Q: What does r²SCAN give for Y3ZrAl8 (P3m1, no. 156)?
A: The average imaginary part of the interband relative permittivity (800–2500 nm) is 37.

Task: estimate the r²SCAN result for Ba6ON2F3 (C2/m, no. 12).
Answer: product of resistivity and electron mean free path along the least favourable axis 45.7 ×10⁻¹⁶ Ω m²

Q: What does r²SCAN+rVV10 give for KPuGe2Br8 (P-1)?
A: The magnetic moment per atom is 0.42 μB/atom.

Q: What does HSE give for Cs2(SH)Cl (P4/nmm)?
A: The calculated smallest direct band-gap energy E_g,dir is 5.00 eV and the calculated E_g (with SOC) is 4.99 eV.

Q: What does r²SCAN give for Y2CoZn3 (Cm, no. 8)?
A: The Y 4d orbital occupancy per atom is 2.5, the occupied Y 4d band centre relative to E_F is -1.95 eV, the Co 3d orbital occupancy per atom is 7.8, the occupied Co 3d band centre relative to E_F is -2.21 eV, the Zn 3d orbital occupancy per atom is 9.9 and the occupied Zn 3d band centre relative to E_F is -7.28 eV.

Q: What does HSE give for Ti2At3Cl3 (P-62m, no. 189)?
A: The magnitude of the largest Ti magnetic moment within atomic spheres is 0.72 μ_B.

Task: estimate the r²SCAN result for WH (tungsten monohydride) (P6_3/mmc, no. 194).
Answer: ħω_p 5.16 eV, root-mean-square Fermi velocity 5.54 ×10⁵ m/s, resistivity–mean free path product (ρλ) 10.6 ×10⁻¹⁶ Ω m², smallest principal plasma frequency 3.64 eV, maximum plasma energy ħω_p 7.31 eV and resistivity–mean free path product along the best axis 5.60 ×10⁻¹⁶ Ω m²

Q: What does r²SCAN give for Fr2CaZn3F12 (R-3m)?
A: The magnetic moment at the Zn site is 0.23 μ_B.

Task: estimate the r²SCAN result for Ca5Ga4Al (P4/mmm, no. 123).
Answer: lightness (L*) 83, CIELAB red-green coordinate a* 6, colour coordinate b* 6 and CIELAB chroma C* 9

Q: What does r²SCAN give for the 193Ir Mössbauer spectrum of Zr5Fe4Ir (P4/mmm)?
A: The isomer shift (IS) at the Ir site relative to Ir metal is 1.44 mm/s.

Q: What does r²SCAN+U give for Co2(PO4)Cl (C2/c, no. 15)?
A: The elastic constant C46 is 4.1 GPa.

Task: estimate the r²SCAN result for gamma-copper divanadate.
Answer: valence-band separation E_v1 − E_v2 within the VBM spin channel 0.07 eV

Q: What does r²SCAN give for Li2Mg2PdCuSn2 (P-4m2, no. 115)?
A: The real permittivity ε′ at 633 nm is 17 and the imaginary relative permittivity (2nk) at 633 nm is 6.1.

Q: What does r²SCAN give for SrIrIn6 (Pmma, no. 51)?
A: The average volume per atom is 24.8 A^3/atom.

Q: What does r²SCAN give for NiSbF (Pmn2_1, no. 31)?
A: The product of resistivity and electron mean free path along the least favourable axis is 237 ×10⁻¹⁶ Ω m².

Task: estimate the r²SCAN+rVV10 result for ZnMnTe2 (R3m, no. 160).
Answer: Te 5p orbital occupancy per atom 5.0 and barycentre of the filled part of the Te 5p band referenced to the valence band edge E_v -2.39 eV

Q: What does r²SCAN+U give for Fe(SeO3)F (P2_1/c, no. 14)?
A: The m_h at 23° to [100] is 8.6 mₑ, the hole effective mass at 23° from the normal to the ab plane is 12 mₑ and the hole effective mass along b is 14 mₑ.

Q: What does r²SCAN give for Ba3Al2SnSi (Imm2, no. 44)?
A: The density of states at the Fermi level with spin-orbit coupling is 0.36 per eV per atom.

Task: estimate the r²SCAN+U result for Ba2MgFeO6 (Fm-3m, no. 225).
Answer: absorption cross section per particle volume (C_abs/V) for a small sphere immersed in water, 400 to 700 nm 18 μm²/μm³ and absorption cross section per particle volume (C_abs/V) for a small sphere immersed in water, 700 to 1350 nm 3.2 μm²/μm³

Q: What does r²SCAN+rVV10 give for Ba2CeNpS6 (P2_1/c, no. 14)?
A: The average Bader volume of Ba is 27.5 Å^3, the average Bader volume of Ce is 18.2 Å^3, the average Bader volume of Np is 18.7 Å^3 and the average Bader volume of S is 31.3 Å^3.

Task: estimate the r²SCAN result for Mg6RhCu2 (P-3m1, no. 164).
Answer: lightness (L*) 88, CIELAB red-green coordinate a* 0.00, colour coordinate b* 1 and CIELAB chroma C* 1

Task: estimate the r²SCAN result for TaNbCo4 (F-43m).
Answer: smallest cobalt–cobalt separation d_min 2.39 Å, distance between the nearest niobium and cobalt atoms 2.81 Å and distance between the nearest tantalum and cobalt atoms 2.81 Å

Q: What does r²SCAN give for Y5SbP4 (R-3m, no. 166) (remark: metallic, and in good metals electrons carry most of the heat)?
A: The Wiedemann–Franz electronic thermal conductivity at room temperature is 21 W m-1 K-1, the ratio of bulk modulus to shear modulus is 1.50, the longitudinal sound velocity is 5.80 km/s, the transverse wave speed c_T is 3.44 km/s, the average elastic wave velocity v_m is 3.81 km/s, the Debye temperature is 392 K and the minimum lattice contribution to the thermal conductivity is 0.84 W m-1 K-1.

Task: estimate the r²SCAN result for C14 ScFe2.
Answer: average volume per atom 14.6 A^3/atom
Experimentally, ScFe2 (Fd-3m) has a volume of 14.53 Å³/atom (diffraction).